Simulation summary

crystal  symmetry  system  theory  remark  result  experiment
NbPd2  Immm  -  r²SCAN  -  volume 16 Å³ per atom  -
TaIrSn  F-43m, no. 216  neutral vacancy on the Ir sublattice (V(Ir)), Ir-rich  r²SCAN  -  formation energy 5.1 eV  -
LiCa3Zn(PO4)3  Cc  (111) surface  r²SCAN  -  surface energy 0.7 J/m²  -
BaNiSnSe2S2  P4/nbm  -  r²SCAN  -  shear modulus 14 GPa; Young's modulus 36 GPa  -
Pb2ThO4  I4/mmm, no. 139  -  r²SCAN+rVV10  -  volume 18 Å³ per atom  -
Co11Ga  P-3m1, no. 164  H interstitial defect (H(i))  r²SCAN  -  binding energy of one added H atom -0.04 eV; volume that one added H atom takes up 0.6 Å³; change of the cell's net moment with one H atom added -1.21 μB; net moment lost on adding one H atom 1.21 μB  -
Zn8B12O25  P-43m, no. 215  -  GGA-PBEsol  -  density 4.29 g/cm³; energy above competing phases 19 meV/atom  -
Sr2HfO4  Pbam  -  r²SCAN  -  magnetic moment 0.0 μB per atom  -
ordered Mg0.125Zn0.875O  Cm, no. 8  -  r²SCAN  -  formation energy -1.8 eV per atom  -
ScHf9N12  P2/m, no. 10  -  r²SCAN  -  shear modulus 145 GPa; Young's modulus 359 GPa  -
NdSb5O12  R-3m  -  r²SCAN  4f moments left out  magnetic moment 0.0 μB per atom  -
CuGe10MoTe8Se4  P3m1, no. 156  (10-11) slab  r²SCAN+rVV10  -  surface energy 0.4 J/m²  -
Pb2MoO4(SO4)  I-4, no. 82  -  r²SCAN+rVV10  -  bulk modulus 86 GPa  -
Nd4Te3  I-43d, no. 220  -  r²SCAN+rVV10  -  elongation of the equilibrium shape 1; flatness of the equilibrium shape 1; mean surface energy of the equilibrium shape 0.98 J/m²; formation energy of a 5 nm particle -1.228 eV per atom; sphericity of the equilibrium shape 0.98; share of the equilibrium shape on {100} 1 %  -
gallium orthovanadate (GaVO4)  P-1, no. 2  (01-1) slab  r²SCAN  -  surface energy 0.5 J/m²  -
gadolinium sesquioxide (Gd2O3)  P2_1/m, no. 11  -  BEEF-vdW  -  calculated least direct gap 2.59 eV  Gd2O3 (C2/m): optical gap = 5.1 eV (roughly, at an unstated temperature, by electron energy-loss spectroscopy, on a thinned polycrystal)
NdGaN2  I-42d  -  r²SCAN  4f moments left out  magnetic moment 0.0 μB per atom  -
La2MgSiO6  R-3, no. 148  (02-21) slab  r²SCAN  -  surface energy 1.5 J/m²  -
YPd5Tl2  I4/mmm, no. 139  -  r²SCAN  -  bulk modulus 47 GPa  -
KSr2Ir6Si2As4  I4/mmm, no. 139  -  r²SCAN  -  formation energy -0.7 eV per atom  -
Li2ZnSe2  P-4m2, no. 115  -  r²SCAN+rVV10  -  volume 19 Å³ per atom  -
CsY2AsTe2  P-3m1  -  r²SCAN+rVV10  -  formation energy -1.7 eV per atom  -
AlTaN2  P6_3/mmc, no. 194  -  HSE  -  calculated band gap 1.6 eV  -
AlB2-type TiB2  P6/mmm  (11-22) surface  r²SCAN  -  work function 4.3 eV  TiB2 (P6/mmm): work function = 4.19 eV
KAlTi2N4  R-3m, no. 166  -  r²SCAN+rVV10  -  shear modulus 114 GPa; Young's modulus 285 GPa  -
KNa3Nb2SbAsO12  C2/m  -  r²SCAN  -  density 4.24 g/cm³; cohesive energy 4.97 eV/atom  -
Ag21Cu3Si7BO32  R3, no. 146  -  r²SCAN  -  density 6.57 g/cm³; energy above competing phases 66 meV/atom; cohesive energy 4.35 eV/atom; states at Fermi level 0.31 per eV per atom  -
TlSbO3  Fd-3m  (110) surface  r²SCAN+rVV10  -  surface energy 1.1 J/m²  -
aluminum orthotantalate (AlTaO4)  I4_1md, no. 109  (110) slab, slab: large  the study of adsorption in HSE06+D4 (starting from r²SCAN's structures)  -  adsorption energy of OH by HSE06+D4 1.40 eV  -
tantalum(III) nitride (TaN)  P6_3/mmc, no. 194  (10-11) slab  r²SCAN  -  surface energy 2.5 J/m²  -
Cu3SeBr2  Imm2, no. 44  -  r²SCAN  -  volume 22 Å³ per atom  -
TaOsIr  Pnma, no. 62  -  r²SCAN  -  calculated band gap 0.0 eV  -